Computed values

Task: estimate the GGA-PBEsol result for La3Ni (space group Pnma).
Answer: energy of formation -0.2 eV/atom
Experiment gives it a formation enthalpy of -52.1 kJ/mol.

Task: estimate the OFR2 result for CaN2Zn2 (space group P-3m1, #164).
Answer: energy of formation -0.5 eV/atom

Task: estimate the vdW-DF2 result for AgTe (space group Pnma, #62) (remark: it relaxed far from the starting structure).
Answer: energy of formation -0.1 eV/atom

Task: estimate the rVV10 result for EuP2Zn2 (space group P-3m1, #164).
Answer: energy of formation -0.7 eV/atom

Q: What does r²SCAN+D4 give for YCl3 (space group C2/m)?
A: The energy of formation is -2.7 eV/atom.
Experimentally, it has a formation enthalpy of -974.3 kJ/mol (298 K).

Q: What does optB88-vdW give for Ba4Cl2Ge3S9 (space group P6_3, #173)?
A: The energy of formation is -1.5 eV/atom.

Task: estimate the rev-vdW-DF2 result for chalcopyrite CuAlSe2 (space group I-42d).
Answer: energy of formation -0.6 eV/atom

Q: What does PBE0 give for tetragonal BFe2?
A: The energy of formation is -0.2 eV/atom.
In experiments on it, the formation enthalpy is -17 kcal/mol (298 K).

Q: What does r²SCAN+D3 give for monoclinic CrS (remark: D3 may have made this false)?
A: The energy of formation is -1.0 eV/atom.
In the lab, CrS (C2/c) shows a formation enthalpy of -155.6 kJ/mol (monoclinic, 298 K).

Q: What does rVV10 give for spinel Cr2FeS4?
A: The energy of formation is -0.7 eV/atom.
In experiments on Cr2FeS4 (Fd-3m), the formation enthalpy is -488.4 kJ/mol (powder, 298.15 K, solid-state galvanic cell EMF).

Q: What does GGA-PBEsol give for β-Ga2Se3?
A: The energy of formation is -0.6 eV/atom.
When Ga2Se3 (cubic, F-43m) is measured, the formation enthalpy is -0.8474 eV/atom (298 K).

Q: What does r²SCAN+rVV10, corrected for spin-orbit coupling give for HI3O9Sr (space group P2_1/c, #14)?
A: The energy of formation is -1.0 eV/atom.